Calculated properties

Crystal, Symmetry, System, Theory, Remark, Result, experimental value
Y2Zn2Se5, I-4m2, -, r2SCAN+rVV10, -, mass per unit volume 5.04 g/cm³; decomposition energy ΔEd (compound minus competing phases) 143 meV/atom; cohesive energy Ec 4.28 eV atom⁻¹; Fermi-level density of states 0.20 per eV per atom, -
Sn9Ti5Zn5, "P3, trigonal", -, "the learned potential PET-MAD, at its own relaxed structure and not DFT's", -, "equilibrium volume predicted by a machine-learned interatomic potential 23.45 Å³/atom; E_f (MLIP energies, MLIP-relaxed geometries) -0.095 eV atom⁻¹; ML-potential decomposition energy (negative if stable, all structures relaxed with the same potential) 136 meV/atom", -
Os7Sb3Ti5, "R3m, rhombohedral", -, r2SCAN, -, formation energy from the elements -0.33 eV atom⁻¹, -
Bi2Te3, C2/m, no spin, r2SCAN+rVV10, -, mass per unit volume 7.55 g/cm³; cohesive energy Ec 2.77 eV atom⁻¹, "Bi2Te3 (R-3m): cohesive energy = 2.34 eV per atom (heats of formation); Bi2Te3 (tellurobismuthite, R-3m): density = 7.642 g/cm³ (natural mineral, Dahlonega)"
CMgN2, "R-3m, rhombohedral", -, the RPA on the volume (on r2SCAN's orbitals), -, RPA atomic volume 10.87 Å³/atom, -
FeSbV, "F-43m, cubic", -, r2SCAN, -, formation energy from the elements -0.12 eV atom⁻¹, -
AuHfNaO3, "C2/m, monoclinic", -, r2SCAN, -, mass per unit volume 8.37 g/cm³; decomposition energy ΔEd (compound minus competing phases) 72 meV/atom; cohesive energy Ec 5.58 eV atom⁻¹, -
N3Nb2, "Pnma, orthorhombic", (013) surface plane, r2SCAN, -, work function 4.36 eV, -
C2O6Sb2, "C2/m, monoclinic", -, r2SCAN+U+rVV10, -, average volume per atom 14.6 Å³/atom, -
Al3Mn2, "I4/mmm, tetragonal", -, r2SCAN+rVV10, -, average volume per atom 14.1 Å³/atom, -
AuO2PSr3, "P63/mmc, hexagonal", -, r2SCAN, -, formation energy from the elements -1.96 eV atom⁻¹, -
F2Pb, "P42/mnm, tetragonal", -, r2SCAN, -, magnetic moment 0.00 μB per atom, -
GdO4Zr, "P1, triclinic", -, r2SCAN, -, average volume per atom 13.1 Å³/atom, -
LaNiS5Y, "Cc, monoclinic", -, r2SCAN+rVV10, -, calculated smallest direct gap 1.15 eV, -
LiFe2Mo3N6, Cmcm, -, PBEsol, -, maximum magnetic moment on an individual atom 3.13 μB; spontaneous magnetization 0.00 T; magnitude of the spin polarization at the Fermi level 0.00 %; energy of the lowest non-ferromagnetic order relative to the ferromagnetic state -110 meV per magnetic atom, -
Fe3Ge, "Pmmn, orthorhombic", -, r2SCAN, -, average volume per atom 12.3 Å³/atom, Fe3Ge (P63/mmc): volume = 12.21 Å³/atom (diffraction)
CPt, "P312, trigonal", -, r2SCAN+rVV10, -, average volume per atom 12.3 Å³/atom, -
BiK18P5, "Cm, monoclinic", -, HSE06 with spin-orbit coupling, -, decrease in the HSE06 bandgap on including SOC 0.28 eV, -
Ca2S4Zr, "Pnma, orthorhombic", (102) surface plane, r2SCAN+rVV10, -, surface energy 0.92 J/m², -
Ga2Hf2N, "P-1, triclinic", -, r2SCAN, -, mass per unit volume 10.79 g/cm³; decomposition energy ΔEd (compound minus competing phases) 97 meV/atom; cohesive energy Ec 5.61 eV atom⁻¹; Fermi-level density of states 0.25 per eV per atom, -
Fe2Ni2PdAs4, C2/m, -, r2SCAN+rVV10, -, maximum magnetic moment on an individual atom 2.52 μB; spontaneous magnetization 0.00 T; magnitude of the spin polarization at the Fermi level 0.00 %; energy of the lowest non-ferromagnetic order relative to the ferromagnetic state -18 meV per magnetic atom, -
CSrTi, "P4/nmm, tetragonal", -, r2SCAN, the magnetic order is undecided, maximum magnetic moment on an individual atom 0.06 μB; spontaneous magnetization 0.02 T; magnitude of the spin polarization at the Fermi level 10 %, -
F2Hg, "P42/mnm, tetragonal", type: fluorite, the RPA on a second structure type (on r2SCAN's orbitals), -, RPA relative energy of the fluorite structure -53 meV/atom; magnitude of the RPA total-energy difference vs. the CaF₂-type phase 53 meV/atom, -
CuLuO3, "P6122, hexagonal", (11-21) surface plane, r2SCAN+U, may be polar, surface energy 1.15 J/m², -